Calculated properties

| formula | space group | case | theory | remark | formation energy [eV/atom] | experimental value |
|---|---|---|---|---|---|---|
| Cu2STe | P4mm | - | DFT-r2SCAN | doubtful: it includes the strain energy of another functional's geometry | -0.12 | - |
| tetragonal GeO2 | - | - | MS2 | doubtful: it includes the strain energy of another functional's geometry | -1.72 | formation enthalpy = -580.1 kJ/mol, or -2.004 eV/atom (298.15 K) |
| ordered Sb2S1.5Se1.5 | - | 2D slab | DFT (LDA) | doubtful: it includes the strain energy of another functional's geometry | -0.25 | - |
| tetragonal InYN2 | P4/mmm | - | DFT-r2SCAN | - | -0.91 | - |
| orthorhombic ordered Si0.5Ge0.5O2 | C222_1 | - | PBE+D3(BJ) | - | -2.10 | - |
| rhombohedral GeSb2Te4 | R3m | - | DFT-r2SCAN | doubtful: it includes the strain energy of another functional's geometry | -0.09 | GeSb2Te4 (layered tetradymite-like, R-3m): formation enthalpy = -79.14 kJ/mol (298 K, silver-saturated, extrapolated from 455-505 K, EMF of galvanic cells) |
| monoclinic InPd2CaSr | Cc | - | DFT (LDA) | - | -0.74 | - |
| rhombohedral AlYO3 | R-3c | - | DFT (LDA) | - | -3.78 | AlYO3 (perovskite, Pnma): formation enthalpy = -1813.4 kJ/mol (298 K) |
| rhombohedral ordered In0.5Ga0.5AlO3 | R3 | - | SevenNet-0 (machine-learned potential) | - | -2.34 | - |
| Ta2NbAsO10 | Amm2 | - | DFT-r2SCAN | doubtful: it includes the strain energy of another functional's geometry | -2.50 | - |
| monoclinic CrCsAs2Te7 | C2 | - | PW91 | doubtful: it includes the strain energy of another functional's geometry | -0.16 | - |
| PbSiCTe | R3m | sheet, 1 layer | PET-OMat-S (machine-learned potential) | doubtful: it includes the strain energy of another functional's geometry | 0.59 | - |
| orthorhombic Ge2PBr | Pmn2_1 | - | DFT-r2SCAN | doubtful: it includes the strain energy of another functional's geometry | -0.21 | - |
| hexagonal Al3MgB8 | P6/mmm | - | DFT (LDA) | - | -0.13 | - |
| FeB-type TiSi | Pnma | - | r²SCAN+rVV10 | - | -0.83 | formation enthalpy = -159 kJ/mol |
| orthorhombic MoW2TaP4 | Pmm2 | - | PET-MAD-S 1.6 (machine-learned potential) | - | -0.61 | - |
| In6AlP2As5 | Cm | - | DFT-r2SCAN | doubtful: it includes the strain energy of another functional's geometry | -0.42 | - |
| monoclinic Sn2Pb3Se2S3 | C2/m | - | LAK | doubtful: it includes the strain energy of another functional's geometry | -0.55 | - |
| rhombohedral ordered Ga0.5Al0.5P0.5Sb0.5 | R3m | - | DFT-PBE | - | -0.28 | - |
| WC-type NbN | P-6m2 | - | DFT-PBE | - | -1.18 | NbN (phase not stated): formation enthalpy = -237.7 kJ/mol (298 K) |
| GeSc2TeS3 | Imm2 | - | DFT (LDA) | - | -1.26 | - |
| tetragonal SnRuSr2O6 | I4/m | - | MACE-MPA-0 (machine-learned potential) | - | -2.10 | - |
| wurtzite ZnO | P6_3mc | - | DFT-PBEsol | - | -1.46 | formation enthalpy = -348.3 kJ/mol, or -1.805 eV/atom (zincite, 298 K) |
| rhombohedral CdCl2 | R-3m | 2D slab, 1-layer-thick film | MACE-MPA-0 (machine-learned potential) | doubtful: it includes the strain energy of another functional's geometry | -1.22 | - |